DFT results

formula	space group	system	method	remark	result	experimental value
hexagonal tantalum disilicide	-	-	r2SCAN	doubtful: it includes the strain energy of another functional's geometry	E_f -0.5 eV/atom	formation enthalpy = -27.7 kcal/mol (C40, 298 K)
boron nitride	P-6m2, No. 187	-0.5% axial strain in the [11-20] direction	HSE06@PBE	-	calculated E_gap 5.7 eV	unstrained BN (P-6m2): optical gap = 6.04 eV (deep-UV cryogenic micro-photoluminescence of the exciton)
Sb2Sn2Te5	R3m, No. 160	biaxial ε∥ = +2%, (0001) plane	rev-vdW-DF2	-	volume 34 Å^3/atom	-
HgZn2S2Se	P3m1	-	SevenNet-0 (machine-learned potential)	-	volume 23 Å^3/atom	-
manganese phosphorus triselenide	-	sheet, constrained to the MnPS3 lattice	PBEsol	-	WF 4.7 eV	-
gold(I) bromide	-	sheet, strained +1% along both in-plane axes	r2SCAN	-	electron affinity χ 3.1 eV	-
Sb2TaW	P-6m2, No. 187	-	MACE-MPA-0 (machine-learned potential)	-	E_f 0.4 eV/atom	-
B2O6ScY	R-3, No. 148	-	r2SCAN	-	volume 11 Å^3/atom	-
CsCl-type CuY	-	-	PBE	without LO-TO splitting	highest Γ-point phonon frequency 138 cm-1	-
ordered Ba0.5Sr0.5HfO3	P4/mmm, No. 123	+1% axial strain in the [110] direction	HSE06@PBE	doubtful: the cells may differ in a second way, such as a distortion that only some of them made, so their differences needn't come from the stated change	calculated minimum vertical band gap 5.595 eV	-
rock-salt lanthanum phosphide	Fm-3m, No. 225	biaxial ε∥ = +1.2%, (001) plane	PBEsol	without LO-TO splitting	highest Γ-point phonon frequency 185 cm-1	-
titanium nitride	-	+2% strain along [001], no Poisson relaxation	PBE+D3(BJ)-ATM	-	wavenumber of the lowest-lying optical phonon at the Brillouin zone centre (negative if imaginary) 471.4 cm-1	-
GaIn6P7	R3m, No. 160	biaxially strained by -2.4% in the (0001) plane, cell otherwise fixed	PET-OMat-S (machine-learned potential)	-	elastic strain energy 14.21 meV/atom; mean in-plane stress σ∥ (positive = tensile) -3.915 GPa	-
Cd4Ni2O7	Cmce, No. 64	-	PBE+U	-	length of lattice vector a 12.23 Å; b-axis length 5.412 Å; lattice constant c 9.763 Å	-
ordered AlTe0.5Se0.25S0.25	P3m1, No. 156	-	PBE+D3(BJ)	-	average electron effective mass 0.43 m_e	-
indium monotelluride	P63/mmc, No. 194	-	HSE06	-	calculated E_gap 0.7 eV	InTe (P63/mmc): band gap = 1.8 eV (film, 2 layers, scanning tunnelling spectroscopy)
ordered W0.25Mo0.75Te2	P-6m2, No. 187	biaxial ε∥ = -1.2%, (0001) plane	rev-vdW-DF2	-	calculated E_gap 0.7 eV	-
ordered Ge0.25Si0.75O2	C2, No. 5	biaxial ε∥ = -1%, (001) plane	PBE	-	average electron effective mass 0.61 m_e	-
LuO8ScTa2	P2, No. 3	-	mBJ	doubtful	harmonic mean of the directional hole effective masses 2.946 m_e	-
InO8Si2V	I-4m2, No. 119	-	vdW-DF-C09	-	E_f -2.3 eV/atom	-
C15 Al2Ca	Fd-3m, No. 227	at a pressure of 1.5 GPa	PBEsol	-	volume 20 Å^3/atom	Al2Ca (Fd-3m) at ambient pressure: volume = 21.49 Å³/atom (diffraction)
ZrSiC2	R3m	-	PBE	-	E_f 0.0 eV/atom	-
H6KLuZn	P3m1, No. 156	-	PBEsol	-	E_f -0.2 eV/atom	-
CuLaO6Ti2	P4/mmm, No. 123	-	HSE03	-	calculated minimum vertical band gap 3.042 eV	-
ordered Sn0.5Si1.5GeC	P3m1, No. 156	-	PET-MAD-S 1.6 (machine-learned potential)	-	E_f 0.4 eV/atom	-
Nb2Ru8TaTi	R3m, No. 160	-	r2SCAN+rVV10	doubtful: it includes the strain energy of another functional's geometry	E_f -0.1 eV/atom	-
ordered RuGe0.25Si0.75	R3, No. 146	-	PBE	-	calculated E_gap 0.2 eV	-
AuITe2	Pmma, No. 51	biaxially strained by +3% in the (010) plane, cell otherwise fixed	r2SCAN	doubtful	density of states within about 0.2 eV of the Fermi energy 0.147 states/eV per atom	-
KLaO6Zr2	Imm2, No. 44	-	SevenNet-l3i5 (machine-learned potential)	-	E_f -3.1 eV/atom	-
ordered W0.875Mo0.125	C2/m, No. 12	biaxial ε∥ = -2.4%, (001) plane	EAM (force field)	-	elastic strain energy 32.90 meV/atom; mean in-plane stress σ∥ (positive = tensile) -14.17 GPa	-
R-phase bismuth ferrite	-	at a pressure of 4.5 GPa	r2SCAN	-	calculated minimum vertical band gap 1.875 eV	-
CoFeMn2	P4/mmm, No. 123	-2% axial strain in the [001] direction	revPBE	-	volume 12 Å^3/atom	-